Calculated properties

SCAN predicts that ordered Sn0.6Ge0.4 [Cm, #8] has a volume of 30.2 Å³ per atom.

DFT (PBE) predicts that tetragonal SrSnO3 [I4/mcm] has a volume of 13.8 Å³ per atom. When SrSnO3 (Pnma) is measured, the volume is 13.13 Å³/atom (diffraction).

SevenNet-0 (machine-learned potential) gives Cs3Mg3Br5Cl4 [P-1] a volume of 31.5 Å³ per atom.

EAM (force field) gives CoFe4 [C2/m, #12] a volume of 11.6 Å³ per atom.

DFT (r2SCAN) predicts that ordered Ga0.25Al0.75Sb0.5As0.5 [Pm, #6] has a volume of 26.0 Å³ per atom.

DFT (PBEsol) predicts that SnSiO4 [C2221] has a volume of 16.3 Å³ per atom.

DFT (PBE) predicts that magnesium metasilicate (MgSiO3) [C2/m, #12] has a volume of 10.3 Å³ per atom. As measured, MgSiO3 (Pbca) has a volume of 10.39 Å³/atom (diffraction).

DFT (PBEsol) predicts that ordered Mg0.5Cd0.5SnO3 [R3, #146] has a volume of 12.0 Å³ per atom.

DFT (PBE) gives antifluorite lithium selenide a volume of 18.1 Å³ per atom. Experiment gives it a volume of 18.05 Å³/atom (diffraction).

PET-OMAD-S (machine-learned potential) gives Ru2Si3WZr3 [Amm2, #38] a volume of 15.8 Å³ per atom.

PET-OMat-S (machine-learned potential) predicts that Cd6ZnHgSe8 [P1] has a volume of 29.2 Å³ per atom.

DFT (PBEsol) gives LiNb2O5 [P2/m, #10] a volume of 12.0 Å³ per atom.

SevenNet-l3i5 (machine-learned potential) gives AgFeAs [P4/nmm] (remark: doubtful: it relaxed to a cell whose proportions differ from the given one's by over 8%) a volume of 16.0 Å³ per atom.

DFT (PBEsol) gives AuCuIn4 [I422, #97] a volume of 20.4 Å³ per atom.

DFT (PBEsol) gives C3Ge3PbSi4Sn [Cm, #8] a volume of 16.8 Å³ per atom.

GFN1-xTB (tight binding) predicts that CuAu-type In0.5Ga0.5P has a volume of 24.1 Å³ per atom.

PET-OMat-S (machine-learned potential) gives ordered Sc0.25In0.75N [Pm-3m, #221] a volume of 12.7 Å³ per atom.

LAK gives AlPb3 [Pm-3m] a volume of 31.1 Å³ per atom.

DFT (r2SCAN) gives epsilon-lutetium sulfide a volume of 23.7 Å³ per atom.

MACE-MPA-0 (machine-learned potential) predicts that Al2LuO6Y [R32, #155] has a volume of 10.2 Å³ per atom.

DFT (PBE) predicts that N3Sc2Y [Cmcm, #63] has a volume of 12.6 Å³ per atom.

LAK gives GeSiO4 [P21] a volume of 15.2 Å³ per atom.

DFT (LDA) gives BrIInTl [P4mm, #99] a volume of 31.2 Å³ per atom.

DFT (r2SCAN) predicts that B20 cobalt monosilicide has a volume of 10.5 Å³ per atom.

PET-OMat-S (machine-learned potential) predicts that Ca2Cu [Pnma] has a volume of 30.1 Å³ per atom.

PET-OMAD-S (machine-learned potential) gives dicalcium nitride (Ca2N) [R-3m, #166] a volume of 22.9 Å³ per atom. When Ca2N (R-3m) is measured, the volume is 24.02 Å³/atom (298 K, diffraction).

DFT (PBEsol) predicts that zinc zirconate (ZnZrO3) [R3c, #161] has a volume of 11.6 Å³ per atom.

SevenNet-l3i5 (machine-learned potential) gives Co3Ge2Nb2SiTa [Amm2, #38] a volume of 14.1 Å³ per atom.

PET-OMat-S (machine-learned potential) gives Cr3N6Nb2Ta [P31m, #157] a volume of 12.0 Å³ per atom.

DFT (LDA) predicts that PtSSe3Sn [C2/m, #12] has a volume of 21.2 Å³ per atom.

DFT (PBEsol) predicts that AlAsGa3N3 [Pm, #6] has a volume of 13.5 Å³ per atom.

DFT (LDA) predicts that epsilon-iron has a volume of 9.6 Å³ per atom. Measurements on Fe (Im-3m) find a volume of 11.76 Å³/atom (298 K, diffraction).